Computed values

Q: What does DFT (PBE) give for a two-dimensional (2D) nanosheet of InGaS2 (+1.5% uniaxial strain in its plane, at right angles to a shortest lattice vector) (remark: doubtful)?
A: The electron affinity (EA) is 4.22 eV.

Task: estimate the PET-OMat-S (machine-learned potential) result for VTaO4 in P-4m2.
Answer: atomic volume 10.3 Å3/atom

Task: estimate the DFT (PBEsol) result for CuAg2TeS3I in Cm.
Answer: CBM effective mass 0.24 mₑ

Q: What does rev-vdW-DF2 give for mercury sulfide in Cmcm?
A: The electronic density of states near the Fermi level (within about 0.4 eV) is 0.378 states/eV per atom.

Q: What does DFT (r2SCAN) give for NaAgSe in P4/nmm (remark: doubtful; without LO-TO splitting)?
A: The maximum zone-center phonon frequency (no LO-TO splitting) is 172 cm^-1.

Task: estimate the PBE+D3(BJ) result for HfTe2 in P-3m1.
Answer: D_calc 8.402 g cm⁻³, ⟨d_NN⟩ 2.870 angstrom, cell length a 3.882 angstrom, c-axis lattice parameter 6.567 angstrom and mean distance d_avg of the 6 nearest atoms from the Hf site 2.870 angstrom
Experiment gives HfTe2 (P-3m1) a = 3.95, c = 6.66 Å (hexagonal).

Q: What does WC give for hexagonal diamond tin in P63/mmc?
A: The electronic density of states near the Fermi level (within about 0.2 eV) is 0.068 states/eV per atom.

Q: What does DFT (PBE) give for SnGeSi2O8 in C2?
A: The CBM effective mass is 0.64 mₑ.

Task: estimate the DFT (LDA) result for Sr2RuNbO6 in I4/m (remark: doubtful: it includes the strain energy of another functional's geometry).
Answer: enthalpy of formation -2.79 eV atom⁻¹

Q: What does r2SCAN+D3(BJ) give for titanium tetrabromide in C2/c (+2.4% biaxial strain in the (001) plane)?
A: The atomic volume is 30.4 Å3/atom.
In experiments on unstrained TiBr4 (Pa-3), the volume is 35.67 Å³/atom (diffraction).

Q: What does DFT (PBEsol) give for tantalum carbide in P3m1 (at 8 GPa)?
A: The electronic density of states near the Fermi level (within about 0.4 eV) is 0.395 states/eV per atom.

Task: estimate the DFT (PBE) result for a sheet of W2S3Se (+4% biaxial strain in its plane).
Answer: hole effective mass m_h* harmonically averaged over directions 1.339 mₑ, E_strained − E_unstrained 45.43 meV/atom and mean in-plane 2D stress (positive = tensile) 5.711 N/m